Computed values

CrMnIrSi, (110) film, about 8 Å thick, with Ti for the outermost Cr by r2SCAN (remark: doubtful) -> work function 4.21 eV
SmSeO3Cl [Pnma], (010) surface, 7.1 Å film by r2SCAN -> net moment 0.83 μB per atom
Al3PdCo2Zr3 [P31m], neutral Al antisite on the Zr site, 27-atom supercell, referenced to the pure elements by r2SCAN -> defect formation energy 1.26 eV
Al9Ni2Co4 [R3] by PET-OMat-S (machine-learned potential) -> bulk modulus 134 GPa
AgZrHf [P4/nmm] by MACE-MPA-0 (machine-learned potential) (remark: doubtful: it relaxed to a cell whose proportions differ from the given one's by over 8%; without LO-TO splitting) -> top optical phonon 168 cm⁻¹
ordered W0.5Mo0.5S0.5Se1.5 [Pm], sheet, layer count 1 by r2SCAN (remark: doubtful) -> ionization potential 5.73 eV
LaCa5N4 [C2/m], (100) surface, 22.7 Å thin film by r2SCAN+SOC -> surface energy 0.61 J/m²
Sr4Mg4GaSiSn2 [Pm] by PET-OMAD-S (machine-learned potential) -> volume 27.7 Å³ per atom
Ni3Si4 [R-3m] by OFR2 (remark: doubtful: it includes the strain energy of another functional's geometry) -> energy of formation -0.40 eV per atom
fluorite-type Sn2Pt [Fm-3m], (110) surface, 6.8 Å thin film by HSE06 -> work function 4.50 eV
ordered Mg0.5Zn0.5S [Pnma], (010) surface, 7.3 Å thin film by HSE06 (remark: doubtful: the cells may differ in a second way, such as a distortion that only some of them made, so their differences needn't come from the stated change) -> electron affinity 2.97 eV
In2ZnSe3S [Cm] by PET-OMat-S (machine-learned potential) -> energy of formation -0.61 eV per atom
ordered Sn0.5Ge0.5S0.25Te0.75 [R3m], neutral Ge vacancy (next to 3 S and 3 Te), 32-atom supercell, referenced to the pure elements by r2SCAN -> defect formation energy 0.14 eV
AuPdLa2Mg4 [Amm2], Ni incorporated on the Au sublattice, 1 out of 4 by AM05 -> density of states within about 0.4 eV of the Fermi level 0.618 states/eV per atom
chalcopyrite silver indium ditelluride, Bi incorporated on the In sublattice, 1 out of 10 by HSE06 (remark: doubtful) -> calculated widest gap near the Fermi level 1.114 eV, calculated gap between filled and empty levels 1.114 eV [expt.: undoped AgInTe2 (I-42d): band gap = 0.96 eV]
Ca2Mg3La [P4/mmm], Sr substituting for La, 1 in 4 by LDA -> substitution energy 0.13 eV
CoNi3Ge2Si2 [Amm2], neutral H interstitial, 32-atom cell, from the pure elements by HSE06 (remark: doubtful: it includes the strain energy of another functional's geometry) -> defect formation energy 0.70 eV
ordered In0.875Al0.125 [Fm-3m], Mg incorporated on the In sublattice (next to 12 In), 1 out of 28 by BLYP (remark: doubtful) -> density of states within about 0.4 eV of the Fermi level 0.561 states/eV per atom
Cd2RaP2 [I4/mmm], neutral interstitial Cd, supercell of 25 atoms by r2SCAN -> largest shift of a host atom 0.961 Å
RuFr2F6 [P-3m1], neutral Fr vacancy, supercell of 27 atoms by HSE06 -> density of states within about 0.4 eV of the Fermi level 0.160 states/eV per atom, spin polarisation near the Fermi level -100 %, net spin moment of the cell 7 μB, largest spin moment on one atom 1.551 μB
ordered AgBr0.75I0.25 [I-42m], neutral Br vacancy (site 2 of 2), 32-atom supercell, referenced to the pure elements by HSE06 (remark: doubtful: it includes the strain energy of another functional's geometry) -> defect formation energy 3.04 eV
ZrAgScSe4 [Imma], Al incorporated on the Sc sublattice, 1 out of 4 by PBEsol -> calculated gap between filled and empty levels 0.041 eV
ordered GaTe0.5Se0.5 [P6_3mc], sheet, 3L by r2SCAN+D3(BJ) -> hole mass (harmonic mean over directions) 2.252 m_e
Bi2ZnSc6 [P-62m], neutral H in an interstitial position, supercell of 27 atoms by HSE06 -> density of states within about 0.4 eV of the Fermi level 0.757 states/eV per atom
Al5Ni3Pt2 [P2/m], (110) surface, 8.2 Å thin film by r2SCAN -> calculated band gap 0.00 eV
Ag3PdSc4 [P4/mmm], (110) surface, 9.4 Å thin film by r2SCAN -> surface energy 1.24 J/m²
PdCaO3 [Cmcm], neutral Pd antisite on the Ca site, 30-atom supercell, referenced to the pure elements by HSE06 (remark: doubtful: it includes the strain energy of another functional's geometry) -> defect formation energy 6.77 eV
Al2In5NP6 [P1], Ge incorporated on the P sublattice (site 3 of 6), 1 out of 12 by PET-MAD-S 1.6 (machine-learned potential) -> substitution energy 2.09 eV
Co3Mn2Ge [Cmmm] by r2SCAN -> density 8.541 g/cm³, mean distance to the nearest neighbour 2.442 Å, lattice constant a 4.031 Å, lattice constant b 12.20 Å, lattice constant c 5.680 Å, mean distance from Ge to its 8 nearest neighbours 2.456 Å
SrMg2Rh [Cmcm], Ca substituting for Mg, 1 in 16 by HSE06 -> substitution energy 0.44 eV
Sc8As4S3 [C2/m], Zr incorporated on the Sc sublattice (next to 2 As and 3 S), 1 out of 16 by HSE06 -> density of states within about 0.4 eV of the Fermi level 0.324 states/eV per atom
Bi2LaBa7Se4 [P1], pair in the far arrangement by HSE06 -> density of states within about 0.4 eV of the Fermi level 0.575 states/eV per atom